According to PET-OMAD-S (machine-learned potential), Mg2LaZn4 (I4/mmm) has a V/N of 18.9 Å³/atom.

According to GGA-PBEsol, NbTaGe (I4mm) has a V/N of 16.7 Å³/atom.

At the SOGGA level, Al2Nb3 (P4/mbm) shows a V/N of 16.7 Å³/atom.

According to GGA-PBEsol, SrZn2 (Cmmm) (remark: doubtful: the cell's symmetry or starting geometry may have kept it from a lower structure) has a V/N of 24.1 Å³/atom. When SrZn2 (Imma) is measured, the volume is 24.28 Å³/atom (diffraction).

At the HSE level, CdSnSSe (R-3m) shows a V/N of 23.8 Å³/atom.

At the r²SCAN level, Hg2ZnTe3 (I-4m2) shows a V/N of 33.0 Å³/atom.

According to LDA, LiO (C2/m) (under an applied pressure of 6 GPa) has a V/N of 7.8 Å³/atom. Experiment gives LiO (P63/mmc) at ambient pressure a volume of 8.37 Å³/atom (diffraction).

At the GGA-PBEsol level, tetragonal MoMgSr2O6 shows a V/N of 12.2 Å³/atom. When MoMgSr2O6 (P-1) is measured, the volume is 12.29 Å³/atom (diffraction).

At the HSE level, inverse Heusler GaNiMn2 (F-43m) shows a V/N of 14.1 Å³/atom.

According to r²SCAN, K2H2Te (C2/c) has a V/N of 27.5 Å³/atom.

According to PET-OMAD-S (machine-learned potential), Ca2MgAg (Cmmm) has a V/N of 27.0 Å³/atom.

At the GGA-PBEsol level, LaCoGe3 (I4mm) shows a V/N of 18.1 Å³/atom. Experiment gives it a volume of 18.67 Å³/atom (diffraction).

According to r²SCAN+SOC, Ba4N2FI (R-3m) has a V/N of 27.2 Å³/atom.

At the PET-OMAD-S (machine-learned potential) level, ordered Al0.25In0.75P (Cm) shows a V/N of 24.1 Å³/atom.

At the SevenNet-0 (machine-learned potential) level, In2ZnSeS3 (Cm) shows a V/N of 26.2 Å³/atom.

According to r²SCAN, scheelite-type VLuO4 (I41/a) has a V/N of 11.3 Å³/atom. Measurements on VLuO4 (I41/amd) find a volume of 12.80 Å³/atom (298 K, diffraction).

At the SevenNet-l3i5 (machine-learned potential) level, V2CSn MAX phase shows a V/N of 13.7 Å³/atom.

At the HISS level, Zr3VRu4 (Im-3m) shows a V/N of 16.3 Å³/atom.

At the GGA-PBEsol level, MoNbN (P4/nmm) shows a V/N of 12.2 Å³/atom.

According to HSE, Bi4Ga4CdTe (R3m) (biaxially strained by +3% in the (11-20) plane) has a V/N of 34.2 Å³/atom.

According to LDA, HfFe4Au (F-43m) has a V/N of 12.5 Å³/atom.

According to r²SCANh, Ga3P2As (C222) has a V/N of 20.9 Å³/atom.

At the PET-OMAD-S (machine-learned potential) level, Mg2SnTl2Te4 (C2/m) shows a V/N of 31.8 Å³/atom.

At the LAK level, HfTaV2Ge2 (P4mm) shows a V/N of 16.3 Å³/atom.